DFT results

Crystal, Symmetry, System, Functional, Result, measured
GST, No. 8, +2.4% uniaxial strain along [010], DFT (PBEsol), ΔE vs. the undeformed cell 6.628 meV per atom; σ_uniaxial (tensile > 0) 2.825 GPa, -
NiSbSe4, No. 10, -, TPSS, density of states within about 0.2 eV of the Fermi energy 0.468 states/eV per atom, -
B3PAs2, No. 44, -, DFT (PBEsol), average volume per atom 12.9 Å³ per atom, -
ordered Sr0.5Ba0.5HfO3, No. 123, -1.5% uniaxial strain along [110], PET-OMAD-S (machine-learned potential), average volume per atom 13.9 Å³ per atom, -
ZnCu2Ni, No. 123, -, CHGNet 0.3.0 (machine-learned potential), average volume per atom 12.0 Å³ per atom, volume = 12.01 Å³/atom (diffraction)
WNbTiC3, No. 156, -, DFT (PBEsol), calculated VBM–CBM gap 0.00 eV, -
ordered Ta0.5Nb0.5N, No. 187, -, PET-OMat-S (machine-learned potential), elastic tensor component C44 183.8 GPa, -
NbVC2, No. 174, on the lattice of TaNbC2, DFT (PBEsol), density of states within about 0.4 eV of the Fermi energy 0.682 states/eV per atom, -